First-principles data

crystal & symmetry & functional & average volume per atom [Å^3/atom] & experiment \\
\hline
ZnInGaTe4 & I-4, #82 & WC & 30.8 & - \\
BaLa2ZrO6 & P21/c & PBEsol & 16.8 & - \\
Sr2SnTiO6 & Fm-3m, #225 & SevenNet-0+D3(BJ) (machine-learned potential) & 12.8 & - \\
Ga10SbP7As2 & Pm, #6 & PBEsol & 21.4 & - \\
thortveitite-type In2Si2O7 & - & PW91 & 12.4 & volume = 11.89 Å³/atom (300 K, diffraction) \\
In4GaSbAs4 & Imm2, #44 & PET-OMat-S (machine-learned potential) & 29.7 & - \\
Nb2MoWS4Se4 & Pm & GFN1-xTB (tight binding) & 17.5 & - \\
HgZnSeTe & R3m, #160 & PET-MAD-S 1.6+D3(BJ) (machine-learned potential) & 28.4 & - \\
CaAg & R-3m, #166 & PBE & 25.8 & CaAg (Cmcm): volume = 27.05 Å³/atom (diffraction) \\
Sc4InN5 & I4/mmm, #139 & PBE & 11.9 & - \\
N-phase NaNbO3 & - & SevenNet-l3i5 (machine-learned potential) & 12.6 & volume = 11.93 Å³/atom (84 K, diffraction) \\
Sn3S2Se4 & Cm, #8 & MACE-MPA-0+D3(BJ) (machine-learned potential) & 24.5 & - \\